We ran DFT-r2SCAN on a P-on-Ge substitution (P(Ge)) in Rb2CdGe (space group Cmcm) (substituted fraction x = 1/8) and found that its theoretical largest Eg near the Fermi energy is 0.294 eV and its theoretical HOMO-LUMO gap is 0.000 eV.

We ran DD-RSH-CAM on a neutral O vacancy in YSiO (space group R-3m) (24-atom cell) (remark: doubtful) and found that its theoretical largest Eg near the Fermi energy is 0.712 eV.

We ran DFT-PBEsol on an O-on-N substitution (O(N)) (next to 3 In, 1 Sc and 2 Y) in YSc2In3N6 (space group Cm) (8.33% O substitution) and found that its theoretical largest Eg near the Fermi energy is 0.958 eV and its theoretical HOMO-LUMO gap is 0.000 eV.

We ran optB86b-vdW on As substituting for Te (next to 4 Cd) in Mg3Cd3Se4Te2 (space group P3m1) (1 in 8) (remark: doubtful: the moment doesn't fit the electron count, so bands are partly filled on this k-mesh) and found that its theoretical largest Eg near the Fermi energy is 0.426 eV and its theoretical HOMO-LUMO gap is 0.000 eV.

When rhombohedral KNbO3 is calculated with DFT-HSE06, the theoretical largest Eg near the Fermi energy is 3.826 eV and the theoretical HOMO-LUMO gap is 3.826 eV.

When a Cd-on-Zn substitution (Cd(Zn)) in ordered Mg0.5Hg0.25Zn0.25Te (space group P-4m2) (substituted fraction x = 1/4) is calculated with r²SCAN+D3(BJ)-ATM, the theoretical largest Eg near the Fermi energy is 1.470 eV and the theoretical HOMO-LUMO gap is 1.470 eV.

We ran TPSSh on a neutral O monovacancy (V(O)) (site 2 of 3) in Ta2O5 (space group Cmcm) (periodic cell with 42 atoms) and found that its theoretical largest Eg near the Fermi energy is 3.814 eV. As measured, undoped Ta2O5 (phase not stated) has a band gap of 4.0 eV.

When a Hg-on-Zn substitution (Hg(Zn)) in chalcopyrite ZnSiP2 (substituted fraction x = 1/10) is calculated with DFT-r2SCAN, the theoretical largest Eg near the Fermi energy is 1.568 eV and the theoretical HOMO-LUMO gap is 1.568 eV. Experiment gives undoped ZnSiP2 (chalcopyrite, I-42d) a band gap of 2.15 eV (single crystal, 77 K, pseudodirect, lowest of three valence bands, polarized optical absorption).

We ran WC on an atomically thin sheet of GeAs2 and found that its theoretical largest Eg near the Fermi energy is 1.223 eV and its theoretical HOMO-LUMO gap is 1.223 eV.

When a Ge-on-Cr substitution (Ge(Cr)) in Tl2Cr2PbO8 (space group R-3m) (substituted fraction x = 1/4) is calculated with PBEsol+U (remark: doubtful), the theoretical largest Eg near the Fermi energy is 0.996 eV.

When a P-on-Bi substitution (P(Bi)) in FrRb2Au3Bi2 (space group R-3m) (substituted fraction x = 1/8) is calculated with DFT-HSE06, the theoretical largest Eg near the Fermi energy is 1.451 eV and the theoretical HOMO-LUMO gap is 1.451 eV.

We ran DFT-HSE06 on a Ga-on-Cd substitution (Ga(Cd)) (site 3 of 3) in Cd3Zn3SSe5 (space group P3m1) (substituted fraction x = 1/9) and found that its theoretical largest Eg near the Fermi energy is 1.267 eV and its theoretical HOMO-LUMO gap is 0.000 eV.

When a Ca-on-Cu substitution (Ca(Cu)) (site 1 of 5) in Cu2WO4 (space group P-1) (substituted fraction x = 1/8) is calculated with vdW-DF, the theoretical largest Eg near the Fermi energy is 1.259 eV and the theoretical HOMO-LUMO gap is 0.000 eV. Measurements on undoped Cu2WO4 (P1) find a band gap of 1.97 eV (powder, diffuse reflectance).

We ran DFT-HSE06 on a Ba-on-K substitution (Ba(K)) in KIO3 (space group R3c) (substituted fraction x = 1/8) and found that its theoretical largest Eg near the Fermi energy is 3.028 eV and its theoretical HOMO-LUMO gap is 0.000 eV. As measured, undoped KIO3 (P1) has an optical gap of 4.02 eV (single crystal, 298 K, optical absorption edge).

We ran DFT-PBEsol on an In-on-Cd substitution (In(Cd)) in Cu2CdO4 (space group I4_1/a) (substituted fraction x = 1/4) and found that its theoretical largest Eg near the Fermi energy is 0.334 eV and its theoretical HOMO-LUMO gap is 0.000 eV.

We ran DFT-HSE06 on an As-on-Sn substitution (As(Sn)) in Ca2SnO4 (space group Pbam) (substituted fraction x = 1/4) and found that its theoretical largest Eg near the Fermi energy is 3.144 eV and its theoretical HOMO-LUMO gap is 0.000 eV. Experimentally, undoped Ca2SnO4 (Pbam) has a band gap of 5.05 eV.

We ran DFT-HSE06 on a neutral B-on-Al antisite (site 1 of 2) in InAl2B2As5 (space group P1) (30-atom cell) and found that its theoretical largest Eg near the Fermi energy is 0.967 eV and its theoretical HOMO-LUMO gap is 0.967 eV.

We ran N12-SX on a neutral Cd monovacancy (V(Cd)) in Cs3CdH5 (space group I4/mcm) (periodic cell with 36 atoms) and found that its theoretical largest Eg near the Fermi energy is 3.585 eV and its theoretical HOMO-LUMO gap is 3.585 eV.

We ran GW (G0W0 from r²SCAN) on a neutral O vacancy (site 3 of 5) in Ni2VPO7 (space group Cm) (33-atom cell) and found that its theoretical largest Eg near the Fermi energy is 2.899 eV and its theoretical HOMO-LUMO gap is 2.899 eV.

When a neutral Hf-on-Ti antisite in MgHfTi2O7 (space group C2) (33-atom cell) is calculated with GW (G0W0 from PBEsol), the theoretical largest Eg near the Fermi energy is 6.146 eV and the theoretical HOMO-LUMO gap is 6.146 eV.

When KAsSe2 (space group Cc) is calculated with PBEsol+D3(BJ), the theoretical largest Eg near the Fermi energy is 1.452 eV and the theoretical HOMO-LUMO gap is 1.452 eV.

When Te substituting for S (site 3 of 3) in RbTlS5 (space group Cm) (1 in 20) is calculated with HISS, the theoretical largest Eg near the Fermi energy is 2.695 eV and the theoretical HOMO-LUMO gap is 2.695 eV.

We ran DFT-r2SCAN on Pb6S5Te (space group P-3m1) and found that its theoretical largest Eg near the Fermi energy is 0.727 eV and its theoretical HOMO-LUMO gap is 0.727 eV.

When a B-on-C substitution (B(C)) (2-fold site) in K3CuC4N4 (space group R3c) (substituted fraction x = 1/8) is calculated with r²SCAN50 (remark: doubtful), the theoretical largest Eg near the Fermi energy is 5.311 eV.